Computed values

LDA run on (11-20)-oriented MoP surface (P-6m2, no. 187), 8.0 Å thin film finished: electron work function = 4.8 eV
PET-OMAD-S (machine-learned potential) run on HgZnSe2 (P3m1, no. 156) finished: C44 = 17.67 GPa, VRH Poisson's ratio = 0.345, polycrystalline longitudinal sound velocity = 3.410 km s⁻¹, transverse sound velocity vt of the polycrystalline aggregate = 1.661 km s⁻¹, θD^el = 188.9 K
r2SCAN run on YNb2V4Sn6 (C222, no. 21) finished: formation enthalpy = -0.3 eV/atom
HSE06@PBE run on (11-20)-oriented MgHgS2 surface (R3m, no. 160), 6.1 Å thin film finished: EA = 3.7 eV
PET-OMat-S (machine-learned potential) run on cubic perovskite CsCdCl3 finished: mean atomic volume = 30 Å³ per atom [expt.: volume = 28.12 Å³/atom (diffraction)]
PBE run on Ir3Co8Ni3 (P3m1, no. 156) finished: density of states N(E) averaged over approximately EF ± 0.4 eV = 1.205 states/eV per atom, DOS spin polarization near EF = -37.68 %, largest on-site spin moment = 1.820 μ_B
PBE run on (100)-oriented YSc4N5 surface (C2/m, no. 12), 4.6 Å thin film (remark: doubtful: it includes the strain energy of another functional's geometry) finished: surface energy σ = 3.2 J/m2
PBE run on (001)-oriented RuCo5 surface (P2/m, no. 10), 6.2 Å thin film (remark: doubtful) finished: density of states N(E) averaged over approximately EF ± 0.2 eV = 1.372 states/eV per atom
HSE06 run on (11-20)-oriented 9R-ZnS surface, 5.6 Å thin film finished: computed minimum direct band gap = 4.026 eV [expt.: bulk ZnS (sphalerite, F-43m): band gap = 3.6 eV]
HSE06 run on YSc5N6 (P2/m, no. 10), neutral missing scandium atom (site 1 of 3), 24 atoms/cell (remark: doubtful: the moment doesn't fit the electron count, so bands are partly filled on this k-mesh) finished: computed widest DOS gap near the Fermi level EF = 0.984 eV, computed ε(lowest unoccupied) − ε(highest occupied) = 0.000 eV, total magnetization of the cell = 2.249 μ_B, largest on-site spin moment = 0.279 μ_B
MACE-MPA-0 (machine-learned potential) run on TaWN2 (P3m1) finished: mean atomic volume = 12 Å³ per atom
PBE+D3 run on epsilon-InSe, 2D form, 3-layer slab finished: EA = 4.7 eV [expt.: InSe (layered, R3m): electron affinity = 4.45 eV (few layers)]
PBE run on Sr2TiNbO6 (Fm-3m, no. 225) finished: density of states N(E) averaged over approximately EF ± 0.4 eV = 0.214 states/eV per atom, highest Γ-point phonon frequency of the simulation cell = 760.8 cm^-1
r2SCAN run on (001)-oriented NiSi surface (Pmmn, no. 59), 14.0 Å thin film finished: surface energy σ = 2.0 J/m2
PBE+D3(BJ) run on RbKH2 (R-3m, no. 166) (remark: doubtful) finished: harmonic mean of the directional hole effective masses = 1.036 m_0
PBEsol run on Sr2OsH6 (Fm-3m) finished: mean atomic volume = 12 Å³ per atom
SevenNet-l3i5 (machine-learned potential) run on Tl2Ga2Te3Se (Fmm2, no. 42) finished: formation enthalpy = -0.4 eV/atom
MS2 run on (110)-oriented AlAs surface, 8.0 Å thin film finished: EA = 4.2 eV [expt.: AlAs (F-43m): electron affinity = 3.5 eV (300 K)]
r2SCAN run on Zn2SnGeN4 (Pc, no. 7) finished: harmonic mean of the directional hole effective masses = 0.428 m_0
RPBE run on Al3P2As (P1, no. 1), selenium substituting for arsenic (site 1 of 2), 1 in every 4 substituted finished: computed widest DOS gap near the Fermi level EF = 1.353 eV, computed ε(lowest unoccupied) − ε(highest occupied) = 0.000 eV
PBEsol run on (111)-oriented antifluorite Mg2Sn surface (Fm-3m, no. 225), 3.9 Å thin film finished: surface energy σ = 0.6 J/m2
MACE-MPA-0 (machine-learned potential) run on WMoN (I41md), (110) surface, 4.5 Å film finished: surface energy σ = 2.3 J/m2
optB88-vdW run on IrPtSi2 (Pmc21), (010) surface, 18.1 Å film finished: electron work function = 4.8 eV
PBEsol+D3(BJ) run on GeSiO4 (P21), (001) surface, 21.4 Å film finished: EA = 5.4 eV